Calculated properties

tetragonal WTeO6 [P4/mmm] was studied in GGA-PBEsol (remark: without LO-TO splitting), where its maximum zone-center phonon frequency (no LO-TO splitting) equals 995 cm⁻¹. trigonal GaBP2 [P3m1] was studied in DFT-LDA, where its computed E_gap equals 0.2 eV. Within GGA-PBEsol, an isolated sheet of tantalum(IV) sulfide is found to have an electron work function of 6.0 eV. orthorhombic ZnCdSeTe [Pmm2] was studied in PET-OMat-S (machine-learned potential), where its enthalpy of formation equals -0.5 eV per atom. Within GFN1-xTB (tight binding), monoclinic HfGeSi4N8 [Pm] (-1.2% isotropic strain within the (001) plane) (remark: doubtful) is found to have an average electron effective mass of 3.24 m₀. Within PET-MAD-S 1.6+D3(BJ) (machine-learned potential), cubic Al4SbAs3 [P-43m] is found to have a K_0 of 64 GPa. Within PBE+D3(BJ), monoclinic BiSbSeTe2 [Cm] (uniaxially strained by -2.4% along [100]) is found to have an energy difference ΔE with respect to the unstrained lattice of 1.914 meV atom⁻¹ and a uniaxial stress σ (positive in tension) of -0.841 GPa. rhombohedral Al2PAs [R3m] was studied in PET-OMAD-S+D3(BJ) (machine-learned potential), where its K_0 equals 80 GPa. tetragonal Ba2ZrPbO6 [P4/mmm] was studied in GGA-PBE, where its lowest zone-center optical phonon frequency (negative if imaginary) equals 65.05 cm⁻¹. GeSb2Se4 [I-4m2] was studied in PET-OMAD-S (machine-learned potential) (remark: doubtful: it includes the strain energy of another functional's geometry), where its enthalpy of formation equals -0.2 eV per atom. SiC [P63/mmc] was studied in GGA-PBEsol, where its DOS near E_F (about ±0.2 eV) equals 0.105 states/eV per atom. Within MACE-MPA-0 (machine-learned potential), tetragonal GaAl2 [I4/mmm] is found to have a V/N of 17 Å³/atom. Within GGA-PBE, tetragonal Hg2TeS [P-4m2] (constrained to the Cd2TeS lattice) is found to have a computed E_gap of 0.0 eV. orthorhombic Ti2NbN3 [Pmmm] was studied in r²SCAN, where its DOS near E_F (about ±0.4 eV) equals 0.427 states/eV per atom. Within r²SCAN, tetragonal BaCaZr2O6 [P4/mmm] is found to have a V/N of 14 Å³/atom. orthorhombic SnPbHf2O6 [Amm2] was studied in SevenNet-l3i5 (machine-learned potential) (remark: without LO-TO splitting), where its maximum zone-center phonon frequency (no LO-TO splitting) equals 682 cm⁻¹. tetragonal NbRu2Co [P4/mmm] was studied in GGA-PBE, where its elastic stiffness constant C13 equals 212.6 GPa, its elastic stiffness constant C33 equals 349.1 GPa, its elastic stiffness constant C44 equals 170.0 GPa, its Poisson's ratio from the Hill-averaged bulk and shear moduli equals 0.297, its v_L (polycrystal) equals 6.282 km/s and its transverse elastic wave velocity in the polycrystal equals 3.374 km/s. In2GaAlSb4 [R3m] was studied in GGA-PBEsol, where its K_0 equals 47 GPa. Within DFT-LDA, ZrHfN2 [Pmmn] (-0.75% uniaxial strain along [010]) is found to have a computed E_gap of 0.0 eV. Within GW (G0W0@PBE), trigonal Ga2AlAs3 [P3m1] is found to have a computed min. direct gap of 1.442 eV. Within PET-OMAD-S (machine-learned potential), monoclinic SrBiO3 [P21/c] (+3% isotropic strain within the (001) plane) is found to have a V/N of 16 Å³/atom. In the lab, unstrained SrBiO3 (P21/c) shows a volume of 15.38 Å³/atom (diffraction). orthorhombic Sr2CuTl2O6 [Cmce] was studied in GGA-PBEsol, where its length of lattice vector a equals 5.276 angstrom, its unit-cell edge length b equals 22.51 angstrom, its cell length c equals 5.311 angstrom, its D_calc equals 7.829 g/cc, its average nearest-neighbor distance ⟨d_NN⟩ equals 2.103 angstrom and its smallest first-neighbour distance of thallium equals 2.042 angstrom. Pd2HgFeO4 [C2/m] was studied in DFT-LDA, where its D_calc equals 8.901 g/cc, its average nearest-neighbor distance ⟨d_NN⟩ equals 1.936 angstrom, its length of lattice vector a equals 11.93 angstrom, its unit-cell edge length b equals 2.773 angstrom, its cell length c equals 6.034 angstrom and its angle between the a and c axes of the conventional cell equals 94.37 degrees. cubic Na2PdF6 [Fm-3m] was studied in GGA-PBEsol (remark: without LO-TO splitting), where its maximum zone-center phonon frequency (no LO-TO splitting) equals 620 cm⁻¹. trigonal PbAl2SnO6 [P-3m1] was studied in PBE+D3(BJ), where its enthalpy of formation equals -2.0 eV per atom. PtCo3Sn2Si2 [Pm] was studied in PET-OMat-S (machine-learned potential), where its V/N equals 15 Å³/atom. An isolated sheet of germanium monotelluride was studied in GGA-PBE, where its direction-averaged hole mass m_h (harmonic mean) equals 0.145 m₀. K2CaC2O6 [R-3m] (+3% biaxial strain in the (0001) plane) was studied in MACE-MPA-0 (machine-learned potential), where its V/N equals 15 Å³/atom. As measured, unstrained K2CaC2O6 (R-3m) has a volume of 13.83 Å³/atom (diffraction). Within GGA-PBEsol, double perovskite caesium silver indium bromide [Fm-3m] (at a pressure of 3 GPa) is found to have a length of lattice vector a of 10.62 angstrom, a D_calc of 5.370 g/cc, an average nearest-neighbor distance ⟨d_NN⟩ of 2.865 angstrom, a smallest first-neighbour distance of cesium of 3.754 angstrom, a longest Cs bond length in the first coordination shell of 3.754 angstrom and a ΔV/V_0 of -7.931 %. Experimentally, Cs2AgInBr6 (cubic double perovskite, Fm-3m) at ambient pressure has a = 11 Å (powder, XRD). tetragonal LiLaW2Se8 [I-4] was studied in GGA-PBEsol, where its direction-averaged hole mass m_h (harmonic mean) equals 0.895 m₀. monoclinic Ir3Co2Al5 [C2/m] was studied in GGA-PBEsol, where its net magnetization equals 0.0 Bohr magnetons per atom. SnCuO2 [P4mm] was studied in DFT-LDA (remark: doubtful: it relaxed to a cell whose proportions differ from the given one's by over 8%), where its V/N equals 14 Å³/atom.